{"compound": "KEu(SO4)2", "space_group": "P-3m1", "method": "r2SCAN meta-GGA", "net magnetic moment μ [μB per atom]": 0.50}
{"compound": "Ba10TiRu4O20", "space_group": "Fmm2", "method": "r2SCAN meta-GGA", "electronic DOS at the Fermi energy [per eV per atom]": 0.24}
{"compound": "trigonal CdNiS₂O₈", "space_group": "P3̄m1, no. 164", "method": "r2SCAN+U", "formation energy relative to the convex hull [meV/atom]": 70, "crystal density [g cm⁻³]": 4.19}
{"compound": "monoclinic PtYSi₃", "space_group": "P2/m, no. 10", "method": "r2SCAN meta-GGA", "distance between nearest silicon atoms [Å]": 2.34, "minimum platinum–silicon bond distance d_min [Å]": 2.36, "minimum yttrium–silicon bond distance d_min [Å]": 3.06}
{"compound": "monoclinic ZrCu₂TeS₂", "space_group": "C2/m, no. 12", "method": "r2SCAN meta-GGA", "electron effective mass me* along the b direction [m₀]": 0.18, "effective electron mass at 28° to the ab-plane normal [m₀]": 1.0, "me* at 10° from [101̄] [m₀]": 3.0}
{"compound": "Cs2ZnGeCl6", "space_group": "Fm-3m", "method": "HSE06 hybrid DFT", "computed energy gap [eV]": 2.74}
{"compound": "Sr3In2P4", "space_group": "Pnnm", "method": "HSE06 hybrid DFT", "computed energy gap [eV]": 1.33}
{"compound": "orthorhombic SnLa₃N₂", "space_group": "Pmmn, no. 59", "method": "r2SCAN+rVV10", "real part ε1 of the complex permittivity for 633 nm light": 12, "imaginary permittivity ε″ at 633 nm": 9.2}
{"compound": "rhombohedral Pt₈La₃Sr", "space_group": "R3m, no. 160", "method": "r2SCAN meta-GGA", "D(EF) with spin-orbit interaction [per eV per atom]": 0.55}
{"compound": "Ni2RhZn4", "space_group": "I4/mmm", "method": "r2SCAN meta-GGA", "plasma frequency [eV]": 4.82, "Fermi velocity vF (rms) [×10⁵ m/s]": 5.84, "ρ0 × λ [×10⁻¹⁶ Ω m²]": 13.4, "minimum plasma frequency [eV]": 4.05, "Drude plasma energy (maximum over directions) [eV]": 6.07, "electrical resistivity times electron mean free path (ρ·λ) for transport along the best axis [×10⁻¹⁶ Ω m²]": 8.62}
{"compound": "hexagonal MgSc₄C₂Sb", "space_group": "P6̄m2, no. 187", "method": "r2SCAN meta-GGA", "average QTAIM atomic volume of Sc [Å³]": 11.9, "average QTAIM atomic volume of Mg [Å³]": 33.8, "average QTAIM atomic volume of C [Å³]": 18.6, "average QTAIM atomic volume of Sb [Å³]": 31.5}
{"compound": "tetragonal Sn₄ZnRh₃Sr₂", "space_group": "P4̄m2, no. 115", "method": "r2SCAN meta-GGA", "D(EF) with spin-orbit interaction [per eV per atom]": 0.63}
{"compound": "CdIrBr6", "space_group": "C2/m", "method": "r2SCAN+rVV10", "maximum spin moment within an atomic sphere [μ_B]": 0.49}
{"compound": "C6H5O3N", "space_group": "P21", "method": "r2SCAN+rVV10", "volume per atom [Å3/atom]": 9.1, "experiment": "volume = 10.30 Å³/atom (298 K, diffraction)"}
{"compound": "hexagonal SnAlHf₄N₂", "space_group": "P6̄m2, no. 187", "method": "r2SCAN meta-GGA", "real part ε1 of the complex permittivity for 633 nm light": 2.3, "imaginary permittivity ε″ at 633 nm": 18}
{"compound": "Co4NiIr3", "space_group": "C2/m", "method": "r2SCAN meta-GGA", "net magnetic moment μ [μB per atom]": 1.42}
{"compound": "orthorhombic InTa₃C", "space_group": "Cmcm, no. 63", "method": "r2SCAN meta-GGA", "real part ε1 of the complex permittivity for 633 nm light": 3.3, "imaginary permittivity ε″ at 633 nm": 22}
{"compound": "monoclinic Ge₃SbTe₆", "space_group": "P2₁/m, no. 11", "method": "r2SCAN+rVV10", "electronic DOS at the Fermi energy [per eV per atom]": 0.24}
{"compound": "orthorhombic MgY₈", "space_group": "Fmmm, no. 69", "method": "r2SCAN meta-GGA", "worst-axis resistivity scaling figure of merit ρ0 × λ [×10⁻¹⁶ Ω m²]": 43.7, "transport spin polarization [%]": 19}
{"compound": "Cu₂O₄Se-II", "method": "r2SCAN+U", "maximum spin moment within an atomic sphere [μ_B]": 0.69, "avg. spin splitting (VBM − 1 eV to VBM) [eV]": 0.024, "average spin splitting within 1 eV above the conduction band minimum [eV]": 0.013, "E(best non-AM order) − E(best AM order) [meV per magnetic atom]": 2.1, "experiment": "Cu2O4Se (cubic chiral, P213): ordered moment = 0.92 μB (for Cu, 20 K, neutron powder diffraction)"}
{"compound": "cubic In₄GeSe₄", "space_group": "Pa3̄, no. 205", "method": "r2SCAN+rVV10", "formation energy relative to the convex hull [meV/atom]": 6, "crystal binding energy relative to isolated atoms [eV/atom]": 3.40, "crystal density [g cm⁻³]": 5.68}
{"compound": "tetragonal InZn₈", "space_group": "I4/mmm, no. 139", "method": "r2SCAN meta-GGA", "remark": "elastically unstable", "single-crystal elastic constant C11 [GPa]": 76.8, "single-crystal elastic constant C12 [GPa]": 104, "single-crystal elastic constant C13 [GPa]": 51.1, "single-crystal elastic constant C33 [GPa]": 130, "single-crystal elastic constant C44 [GPa]": -7.7, "single-crystal elastic constant C66 [GPa]": 41.3}
{"compound": "tetragonal Fe₂TbGe₂", "space_group": "I4/mmm, no. 139", "method": "r2SCAN meta-GGA", "plasma frequency [eV]": 3.89, "Fermi velocity vF (rms) [×10⁵ m/s]": 5.61, "ρ0 × λ [×10⁻¹⁶ Ω m²]": 20.1, "minimum plasma frequency [eV]": 3.70, "Drude plasma energy (maximum over directions) [eV]": 4.25, "electrical resistivity times electron mean free path (ρ·λ) for transport along the best axis [×10⁻¹⁶ Ω m²]": 19.4}
{"compound": "monoclinic WV₂Se₆", "space_group": "C2/m, no. 12", "method": "r2SCAN+rVV10", "net magnetic moment μ [μB per atom]": 0.00}
{"compound": "NaBeSb", "space_group": "P63/mmc", "method": "r2SCAN meta-GGA", "n(Sb 5s) per atom summed over filled states": 1.3, "normalized first moment of the occupied Sb 5s projected density of states about the VBM [eV]": -9.19, "n(Sb 5p) per atom summed over filled states": 3.8, "normalized first moment of the occupied Sb 5p projected density of states about the VBM [eV]": -2.18}
{"compound": "tetragonal Zn₃Ag₅", "space_group": "P4/mmm, no. 123", "method": "r2SCAN meta-GGA", "spectral reflectance R(λ) at 450 nm [%]": 59, "spectral reflectance R(λ) at 550 nm [%]": 80, "spectral reflectance R(λ) at 633 nm [%]": 93, "spectral reflectance R(λ) at 650 nm [%]": 94}
{"compound": "trigonal CuNiSrSi", "space_group": "P3̄m1, no. 164", "method": "r2SCAN meta-GGA", "interband part of Im ε(ω) at a photon energy of 0.5 eV": 37, "interband part of Im ε(ω) at a photon energy of 0.75 eV": 25, "interband part of Im ε(ω) at a photon energy of 1 eV": 12, "interband part of Im ε(ω) at a photon energy of 1.25 eV": 12, "interband part of Im ε(ω) at a photon energy of 1.5 eV": 11, "interband part of Im ε(ω) at a photon energy of 2 eV": 12}
{"compound": "monoclinic PtNbSe₄", "space_group": "Cm, no. 8", "method": "r2SCAN+rVV10", "minimum niobium–selenium bond distance d_min [Å]": 2.46, "minimum platinum–selenium bond distance d_min [Å]": 2.52}
{"compound": "orthorhombic MgBaGeS₄", "space_group": "Fdd2, no. 43", "method": "r2SCAN+rVV10", "formation energy relative to the convex hull [meV/atom]": 10, "crystal binding energy relative to isolated atoms [eV/atom]": 4.36, "crystal density [g cm⁻³]": 3.32}
{"compound": "Na3Ce2AcS6", "space_group": "C2/m", "method": "r2SCAN+rVV10", "net magnetic moment μ [μB per atom]": 0.00}
{"compound": "tetragonal Sc₄Sr₂As₃O₂", "space_group": "I4/mmm, no. 139", "method": "r2SCAN meta-GGA", "worst-axis resistivity scaling figure of merit ρ0 × λ [×10⁻¹⁶ Ω m²]": 261}
{"compound": "orthorhombic Zn₃NiY₂", "space_group": "Pmm2, no. 25", "method": "r2SCAN meta-GGA", "unscreened plasma energy of the conduction electrons [eV]": 4.67, "lowest of the three principal unscreened plasma energies [eV]": 4.20, "lowest plasmon energy [eV]": 13.19, "plasmonic figure of merit −ε′/ε″ at 633 nm": 0.91, "solar absorptance of an opaque sample [%]": 30, "luminous transmittance of a 10 nm thick film [%]": 39}